DFT results

| compound | symmetry | case | measured | method | remark | cell volume per atom [Å³ per atom] |
|---|---|---|---|---|---|---|
| InLaN6Sc4 | C2/m | - | - | r²SCAN | - | 12.9 |
| GeGa2Te4 | I-4m2 | - | - | CHGNet 0.3.0 (machine-learned potential) | - | 27.9 |
| ordered Mg0.375Zn0.625O | Imm2 | - | - | CHGNet 0.3.0+D3(BJ) (machine-learned potential) | - | 12.5 |
| Ag3PTe4 | I-42m | - | - | PET-OMat-S (machine-learned potential) | - | 31.3 |
| CdMn2PdSb2 | R3m | - | - | PET-OMat-S (machine-learned potential) | not the ground state | 22.7 |
| ordered Ba0.5Sr0.5TiO3 | Cm | - | - | PBE | - | 12.9 |
| AlAs3GaIn | Pmm2 | uniaxially strained by +1.5% along [001] | - | PBEsol | - | 24.7 |
| CoRu3Si4 | Pm | - | - | PBE | - | 13.2 |
| PbSeTeZn | R3m | - | - | PBE | - | 34.9 |
| In2Ga2Se3Te | Cm | +3% biaxial strain in the (100) plane | - | PBE+D3(BJ) | - | 29.2 |
| cuprite (red copper oxide) | - | (001) plane strained biaxially by -1.5% | unstrained Cu2O (Pn-3m): volume 12.96 Å³/atom (diffraction) | BLYP | - | 13.8 |
| ordered AlP0.5As0.5 | R3m | - | - | PBE | - | 22.2 |
| HfSiO4 | F-43m | at 1.5 GPa | HfSiO4 (I41/amd) at ambient pressure: volume 10.73 Å³/atom (diffraction) | PBEsol | doubtful | 22.5 |
| MgO (magnesium monoxide) | - | (111) plane strained biaxially by +4.5% | unstrained MgO (Fm-3m): volume 9.34 Å³/atom (diffraction) | LDA | - | 9.9 |
| ordered PbS0.5Te0.5 | P4/mmm | - | - | PBEsol | - | 29.9 |
| O6PbSrTi2 | P4/mmm | under an applied pressure of 9 GPa | - | LAK | - | 11.9 |
| InLi3Se2 | Cmme | under an applied pressure of 0.5 GPa | - | PBEsol | - | 24.0 |
| VZn3 | Pm-3m | (001) plane strained biaxially by -3% | unstrained VZn3 (Pm-3m): volume 14.24 Å³/atom (diffraction) | WC | - | 12.7 |
| Ba2HfTaO6 | P4/mmm | -2.4% uniaxial strain along [001] | - | PET-MAD-S 1.6 (machine-learned potential) | - | 13.9 |
| WMoS4 | P-6m2 | -1% biaxial strain in the (0001) plane | - | GFN1-xTB (tight binding) | doubtful: it relaxed to a cell whose proportions differ from the given one's by over 8% | 17.0 |
| Al3In3N5P | P3m1 | - | - | PBEsol | - | 14.4 |
| anti-NiAs-type niobium(III) nitride | - | - | volume 10.55 Å³/atom (diffraction) | rSCAN | - | 11.0 |
| BiInPbTe4 | I-4m2 | - | - | r²SCAN | - | 35.5 |
| NaLi2H3 | P-3m1 | -2% uniaxial strain along [11-20] | - | MACE-MPA-0 (machine-learned potential) | - | 9.9 |
| CoNi4Si10 | R-3m | -0.75% uniaxial strain along [0001] | - | r²SCAN | - | 12.7 |
| ordered Ga0.4Al0.6As | I-4m2 | (001) plane strained biaxially by -1.6% | - | PBE | - | 23.2 |
| AgCuNi4Sn2 | R-3m | uniaxially strained by +0.8% along [1-100] | - | PET-OMat-S (machine-learned potential) | - | 14.0 |
| cubic lead(II) titanate | - | - | PbTiO3 (P4mm): volume 12.67 Å³/atom (158 K, diffraction) | r²SCAN | - | 12.2 |
| CoFe | Cmmm | +2.25% uniaxial strain along [001] | unstrained CoFe (Pm-3m): volume 11.66 Å³/atom (diffraction) | LDA | - | 10.7 |
| ordered Cd0.5Hg0.5S | P-4m2 | uniaxially strained by -1% along [110] | - | PBEsol | - | 25.1 |
| BrFe2KP | I4mm | under an applied pressure of 2 GPa | - | PET-OMat-S (machine-learned potential) | - | 19.0 |
| Sn2SSe | Pmm2 | +0.75% uniaxial strain along [001] | - | SevenNet-0 (machine-learned potential) | - | 27.0 |